DFT results

r²SCAN+rVV10 run on C7H11NO4 (space group P21) finished: shear modulus = 10.5 GPa, Young's modulus = 26.7 GPa, Poisson ratio = 0.28, density = 1.62 g/cm³, hydrostatic bulk modulus = 18.1 GPa, universal anisotropy index = 2.0
r2SCAN run on BaMnGe2S6 (space group C2/c, No. 15) finished: shear modulus = 24.2 GPa, Young's modulus = 61.8 GPa, Poisson ratio = 0.28, density = 3.72 g/cm³, hydrostatic bulk modulus = 46.4 GPa, universal anisotropy index = 0.06
r²SCAN+rVV10 run on Sr2VS4 (space group Pnn2, No. 34) finished: shear modulus = 18.0 GPa, Young's modulus = 46.8 GPa, Poisson ratio = 0.30, density = 3.31 g/cm³, hydrostatic bulk modulus = 38.7 GPa, universal anisotropy index = 0.42
r2SCAN run on ScRh5Al4 (space group P4/mmm, No. 123) finished: shear modulus = 91.5 GPa, Young's modulus = 238 GPa, Poisson ratio = 0.30, density = 8.00 g/cm³, hydrostatic bulk modulus = 198 GPa, universal anisotropy index = 0.29
r2SCAN run on TaCo2Rh (space group P4/mmm, No. 123) finished: shear modulus = 106 GPa, Young's modulus = 274 GPa, Poisson ratio = 0.30, density = 12.9 g/cm³, hydrostatic bulk modulus = 216 GPa, universal anisotropy index = 1.8
r2SCAN run on Ni4IrPd3 (space group I4/mmm, No. 139) finished: shear modulus = 81.8 GPa, Young's modulus = 217 GPa, Poisson ratio = 0.33, density = 12 g/cm³, hydrostatic bulk modulus = 206 GPa, universal anisotropy index = 1.1
r²SCAN+U run on TlCo3O6 (space group C2/m, No. 12) finished: shear modulus = 68.9 GPa, Young's modulus = 177 GPa, Poisson ratio = 0.29, density = 7.16 g/cm³, hydrostatic bulk modulus = 136 GPa, universal anisotropy index = 2.0
r2SCAN run on Ta2Nb3Au (space group P4/mmm, No. 123) finished: shear modulus = 44.3 GPa, Young's modulus = 123 GPa, Poisson ratio = 0.39, density = 12.9 g/cm³, hydrostatic bulk modulus = 191 GPa, universal anisotropy index = 0.12
r2SCAN run on Ni21Al2B6 (space group Fm-3m, No. 225) finished: shear modulus = 98.5 GPa, Young's modulus = 260 GPa, Poisson ratio = 0.32, density = 8.08 g/cm³, hydrostatic bulk modulus = 242 GPa, universal anisotropy index = 0.02
r2SCAN run on HoRuB2 (space group Pnma, No. 62) finished: shear modulus = 118 GPa, Young's modulus = 296 GPa, Poisson ratio = 0.25, density = 9.76 g/cm³, hydrostatic bulk modulus = 197 GPa, universal anisotropy index = 0.15
r2SCAN run on LaY2GaN (space group P4/mmm) finished: shear modulus = 57.6 GPa, Young's modulus = 141 GPa, Poisson ratio = 0.22, density = 5.79 g/cm³, hydrostatic bulk modulus = 84.8 GPa, universal anisotropy index = 0.25
r2SCAN run on Ti2VGa3 (space group Immm) finished: shear modulus = 64.9 GPa, Young's modulus = 165 GPa, Poisson ratio = 0.27, density = 6.28 g/cm³, hydrostatic bulk modulus = 120 GPa, universal anisotropy index = 1.8
r2SCAN run on Mg4Ir2Au (space group I4/mmm, No. 139) finished: shear modulus = 40.9 GPa, Young's modulus = 109 GPa, Poisson ratio = 0.33, density = 9.22 g/cm³, hydrostatic bulk modulus = 107 GPa, universal anisotropy index = 4.1
r2SCAN run on antifluorite Li2S (space group Fm-3m, No. 225) finished: shear modulus = 35.3 GPa, Young's modulus = 82.8 GPa, Poisson ratio = 0.17, density = 1.66 g/cm³, hydrostatic bulk modulus = 42.4 GPa, universal anisotropy index = 0.00 [expt.: density 1.66 g/cm³, bulk modulus 41 GPa]
r2SCAN run on Zr5CdPb3 (space group P63/mcm, No. 193) finished: shear modulus = 57.1 GPa, Young's modulus = 145 GPa, Poisson ratio = 0.27, density = 9.66 g/cm³, hydrostatic bulk modulus = 105 GPa, universal anisotropy index = 0.14
r2SCAN run on Ta2W (space group I4/mmm, No. 139) finished: shear modulus = 62.3 GPa, Young's modulus = 172 GPa, Poisson ratio = 0.38, density = 17.5 g/cm³, hydrostatic bulk modulus = 234 GPa, universal anisotropy index = 0.33
r2SCAN run on LuCuSn (space group P63mc, No. 186) finished: shear modulus = 61.2 GPa, Young's modulus = 149 GPa, Poisson ratio = 0.22, density = 9.69 g/cm³, hydrostatic bulk modulus = 87.8 GPa, universal anisotropy index = 0.14
r2SCAN run on Ti4GaAlO2 (space group P-6m2) finished: shear modulus = 101 GPa, Young's modulus = 254 GPa, Poisson ratio = 0.25, density = 5.21 g/cm³, hydrostatic bulk modulus = 169 GPa, universal anisotropy index = 0.09
r2SCAN run on BaMg2Ni (space group Cmcm, No. 63) finished: shear modulus = 17.5 GPa, Young's modulus = 43.9 GPa, Poisson ratio = 0.26, density = 3.89 g/cm³, hydrostatic bulk modulus = 29.1 GPa, universal anisotropy index = 0.61
r2SCAN run on Ti4CSb2P (space group P-3m1, No. 164) finished: shear modulus = 33.5 GPa, Young's modulus = 92.7 GPa, Poisson ratio = 0.39, density = 6.05 g/cm³, hydrostatic bulk modulus = 135 GPa, universal anisotropy index = 22
r2SCAN run on ZrTi5N6 (space group C2/m, No. 12) finished: shear modulus = 182 GPa, Young's modulus = 450 GPa, Poisson ratio = 0.24, density = 5.77 g/cm³, hydrostatic bulk modulus = 284 GPa, universal anisotropy index = 0.13
r²SCAN+rVV10 run on CsEr2Ag3Te5 (space group Cmcm, No. 63) finished: shear modulus = 19.8 GPa, Young's modulus = 50.9 GPa, Poisson ratio = 0.29, density = 7.06 g/cm³, hydrostatic bulk modulus = 39.3 GPa, universal anisotropy index = 0.29
r²SCAN+rVV10 run on Sr2CaTe3 (space group Immm, No. 71) finished: shear modulus = 24.3 GPa, Young's modulus = 60.2 GPa, Poisson ratio = 0.24, density = 4.68 g/cm³, hydrostatic bulk modulus = 38.1 GPa, universal anisotropy index = 0.85
r²SCAN+U run on Ni3O4 (space group C2/m) finished: shear modulus = 83.2 GPa, Young's modulus = 213 GPa, Poisson ratio = 0.28, density = 5.79 g/cm³, hydrostatic bulk modulus = 162 GPa, universal anisotropy index = 0.16
r2SCAN run on Mn4PdS8 (space group C2/m, No. 12) finished: shear modulus = 26.4 GPa, Young's modulus = 68.3 GPa, Poisson ratio = 0.29, density = 4.17 g/cm³, hydrostatic bulk modulus = 53.4 GPa, universal anisotropy index = 1.3
r2SCAN run on ZrCd (space group P4/nmm, No. 129) finished: shear modulus = 33.8 GPa, Young's modulus = 89.8 GPa, Poisson ratio = 0.33, density = 7.75 g/cm³, hydrostatic bulk modulus = 86.8 GPa, universal anisotropy index = 1.0
r2SCAN run on Zr3Ag2Zn4 (space group P-3m1, No. 164) finished: shear modulus = 32.5 GPa, Young's modulus = 89.0 GPa, Poisson ratio = 0.37, density = 7.91 g/cm³, hydrostatic bulk modulus = 112 GPa, universal anisotropy index = 6.7
r2SCAN run on Sc3Mg4Al (space group Immm, No. 71) finished: shear modulus = 32.9 GPa, Young's modulus = 81.9 GPa, Poisson ratio = 0.24, density = 2.45 g/cm³, hydrostatic bulk modulus = 53.0 GPa, universal anisotropy index = 3.0
r²SCAN+rVV10 run on InAl2As3 (space group Cc) finished: shear modulus = 38.7 GPa, Young's modulus = 98.4 GPa, Poisson ratio = 0.27, density = 4.48 g/cm³, hydrostatic bulk modulus = 71.4 GPa, universal anisotropy index = 0.59
r2SCAN run on La2IrGe (space group P21/m) finished: shear modulus = 15.1 GPa, Young's modulus = 42.4 GPa, Poisson ratio = 0.40, density = 8.69 g/cm³, hydrostatic bulk modulus = 67.5 GPa, universal anisotropy index = 2.1
r²SCAN+U run on NaMn2O4 (space group Pnma, No. 62) finished: shear modulus = 74.0 GPa, Young's modulus = 184 GPa, Poisson ratio = 0.24, density = 4.61 g/cm³, hydrostatic bulk modulus = 110 GPa, universal anisotropy index = 0.76
r²SCAN+rVV10 run on Sr6Sb2ON (space group Fm-3m) finished: shear modulus = 37.1 GPa, Young's modulus = 90.1 GPa, Poisson ratio = 0.21, density = 4.96 g/cm³, hydrostatic bulk modulus = 52.5 GPa, universal anisotropy index = 0.02